r²SCAN+rVV10 predicts that hexagonal Cs2KSb (P63/mmc, no. 194) has a quadrupole coupling size (K) of 5.69 MHz, a highest NQR line (K) of 2.85 MHz, a field gradient Vzz (Sb) of 0.65 ×10²¹ V/m², a field gradient's asymmetry (Sb) of 0.00, a quadrupole coupling size (Sb) of 8.49 MHz and a highest NQR line (Sb) of 2.55 MHz. r²SCAN+U gives triclinic BaCr2O12Se4 (P-1, no. 2) an energy above hull of 0.0 meV/atom and a density of 4.54 g/cm³. r²SCAN+rVV10 predicts that tetragonal SbY2 (P4/nmm, no. 129) has a shear modulus of 40.9 GPa, a Young's modulus of 102 GPa, a Poisson ratio of 0.24, a density of 5.91 g/cm³, a hydrostatic bulk modulus of 66.0 GPa and a universal anisotropy index of 0.28. r²SCAN+rVV10 gives tetragonal Br5ClRb2Tc (I4mm, no. 107) an electrons per atom (filled shells, Rb 4p) of 6.0, a band centre from the valence band top (filled shells, Rb 4p) of -9.31 eV, an electrons per atom (filled shells, Tc 4d) of 5.3, a band centre from the valence band top (filled shells, Tc 4d) of -2.66 eV, an electrons per atom (filled shells, Br 4p) of 5.4 and a band centre from the valence band top (filled shells, Br 4p) of -1.62 eV. DFT-r2SCAN predicts that FePt5P (P4/mmm) has a nearest neighbours (Pt–P) of 2.44 Å and a nearest neighbours (Fe–Pt) of 2.76 Å. r²SCAN+rVV10 gives NbW2Te2Se4 (P3m1) a log moment slope with log volume of 0.01 and a hydrostatic bulk modulus of 33.4 GPa. DFT-r2SCAN predicts that CsVO3 (Pbcm) has an elastic constant (C11) of 28.2 GPa, an elastic constant (C12) of 15.0 GPa, an elastic constant (C13) of 19.8 GPa, an elastic constant (C22) of 32.2 GPa, an elastic constant (C23) of 16.1 GPa and an elastic constant (C33) of 79.4 GPa. DFT-r2SCAN gives monoclinic FeSi2 (C2/m, no. 12) a volume of 12.0 Å³/atom. In the lab, FeSi2 (P4/mmm) shows a volume of 12.88 Å³/atom (diffraction). DFT-r2SCAN gives hexagonal Ga3IrTa2 (P63/mmc, no. 194) an absorption of a small sphere in water (400 to 700 nm) of 12 μm²/μm³ and an absorption of a small sphere in water (700 to 1350 nm) of 5.3 μm²/μm³. DFT-r2SCAN predicts that orthorhombic La4Ni2Rh (Fdd2, no. 43) has a mean Bader charge (La) of 1.13 e, a mean Bader charge (Ni) of -1.40 e and a mean Bader charge (Rh) of -1.70 e. DFT-r2SCAN predicts that rhombohedral AlAu6Ba2Bi (R-3m, no. 166) has a width of hyperbolic range of 0.00 eV and a mean interband ε2 from 800 to 2500 nm of 35. DFT-r2SCAN gives monoclinic La2Mn2NSi2 (C2/m, no. 12) a volume of 18.8 Å³/atom. DFT-r2SCAN predicts that orthorhombic Au4GaZn (Cmc21, no. 36) has a states at Fermi level with spin-orbit coupling of 0.25 per eV per atom. DFT-r2SCAN gives GaGeF5 (Immm) an electrons per atom (filled shells, Ge 4p) of 0.7, a band centre from the valence band top (filled shells, Ge 4p) of -4.75 eV, an electrons per atom (filled shells, F 2p) of 5.6 and a band centre from the valence band top (filled shells, F 2p) of -3.78 eV. DFT-r2SCAN predicts that tetragonal AlAu3Ca2Ga4 (P-4m2, no. 115) has an interband ε2 (0.5 eV) of 75, an interband ε2 (0.75 eV) of 46, an interband ε2 (1 eV) of 22, an interband ε2 (1.25 eV) of 14, an interband ε2 (1.5 eV) of 10 and an interband ε2 (2 eV) of 13. DFT-r2SCAN gives monoclinic Ni2Pd3 (C2/c, no. 15) a states at the Fermi level per eV per atom of its element (Ni 3d) of 1.12 and a states at the Fermi level per eV per atom of its element (Pd 4d) of 0.58. r²SCAN+rVV10 gives HgP2 (P-3m1) a hole mass (in the ab plane) of 0.27 m_e and a hole mass (along c) of 0.17 m_e. r²SCAN+rVV10 gives monoclinic Pb2Rb2S3 (C2/c, no. 15) a distance to the next valence band of 0.28 eV. DFT-r2SCAN gives orthorhombic CuO6Pd2Pt (Cmmm, no. 65) a shear modulus of 49.7 GPa, a Young's modulus of 138 GPa, a Poisson ratio of 0.39, a density of 8.55 g/cm³, a hydrostatic bulk modulus of 199 GPa and a universal anisotropy index of 6.6. r²SCAN+rVV10 gives monoclinic In2Te3U (C2/m, no. 12) a plasma frequency of 1.57 eV, a rms Fermi velocity of 2.80 ×10⁵ m/s, a resistivity times mean free path of 59.1 ×10⁻¹⁶ Ω m², a lowest plasma frequency of 1.16 eV, a highest plasma frequency of 2.03 eV and a resistivity times mean free path along best axis of 37.2 ×10⁻¹⁶ Ω m². DFT-r2SCAN predicts that ScMgNiRh (F-43m) has an interband ε2 (3 eV) of 9.9 and an interband ε2 (5 eV) of 8.3. DFT-r2SCAN predicts that tetragonal Cu3Ga4La2Sn (P-4m2, no. 115) has a states at the Fermi level per eV per atom of its element (Sn 5p) of 0.17. DFT-r2SCAN predicts that monoclinic O7PbRb2Si2 (C2/c, no. 15) has a distance to the next valence band of 0.00 eV. DFT-r2SCAN gives orthorhombic As3Co2Mn3Ru (Amm2, no. 38) a volume of 13.7 Å³/atom.